Simulation summary

* ZrCo5NiGe6 (Cmm2), -1% biaxial strain in the (010) plane: r2SCAN volume per atom 13 Å3/atom
* Ti4TaAl5 (P4/mmm, no. 123), -0.8% biaxial strain in the (001) plane: EAM (force field) (remark: doubtful: it relaxed to a cell whose proportions differ from the given one's by over 8%) volume per atom 17 Å3/atom
* Pt2Ir3Al5 (P4/mmm, no. 123): MACE-MPA-0 (machine-learned potential) volume per atom 14 Å3/atom
* Hf2SnSiO8 (P2/m, no. 10): MACE-MPA-0 (machine-learned potential) volume per atom 11 Å3/atom
* Ba2LaTaO6 (R-3, no. 148), +1.5% uniaxial strain along [1-100]: BEEF-vdW volume per atom 17 Å3/atom
* Sc5Co4Pb (P4/mmm, no. 123): HSE03 (remark: doubtful: it relaxed to a cell whose proportions differ from the given one's by over 8%) volume per atom 18 Å3/atom
* Ni3Pt4Cu (P4/mmm, no. 123), +3% uniaxial strain along [001]: EAM (force field) volume per atom 13 Å3/atom
* Sr2CoGe (R3m, no. 160), -2% uniaxial strain along [0001]: HSE06 volume per atom 30 Å3/atom
* In2AsSb (Aem2, no. 39): PBEsol volume per atom 31 Å3/atom
* Sc4In3N7 (I4/mmm, no. 139): PBEsol volume per atom 12 Å3/atom
* Sc2Cu4SiGeC2 (Amm2, no. 38): PET-OMat-S (machine-learned potential) volume per atom 14 Å3/atom
* TiVCr2N4 (P2/m): r2SCAN volume per atom 9 Å3/atom
* Hf2TiO5 (Cmc21), at 2 GPa: r2SCAN volume per atom 13 Å3/atom
* BePb3S4 (P-43m, no. 215): TPSS volume per atom 29 Å3/atom
* Y2Zr2BiSb (I4mm, no. 107): PBEsol volume per atom 25 Å3/atom
* TaNbSi3C5 (P3m1), +2% uniaxial strain along [1-100]: SevenNet-0 (machine-learned potential) volume per atom 12 Å3/atom
* Ni2Fe3Co2 (Imm2): r2SCAN (remark: doubtful: it relaxed to a cell whose proportions differ from the given one's by over 8%) volume per atom 11 Å3/atom
* MgTaAu6 (P4/mmm): rev-vdW-DF2 volume per atom 18 Å3/atom
* C6H18I2N2Pd (C2/m): r2SCAN+rVV10 volume per atom 11 Å3/atom
* Hg3SeTe2 (I-4m2): PBEsol+D3(BJ) volume per atom 32 Å3/atom
* YReNi4 (F-43m, no. 216): r2SCAN volume per atom 14 Å3/atom
* HfCrCN (P3m1, no. 156): MACE-MPA-0 (machine-learned potential) (remark: not the ground state) volume per atom 11 Å3/atom
* Mg (I4/mmm, no. 139): PBEsol+D3 volume per atom 22 Å3/atom; vs lab value: Mg (P63/mmc): volume 23.24 Å³/atom (diffraction)
* SrHfTeO6 (P312, no. 149): HSE06 volume per atom 15 Å3/atom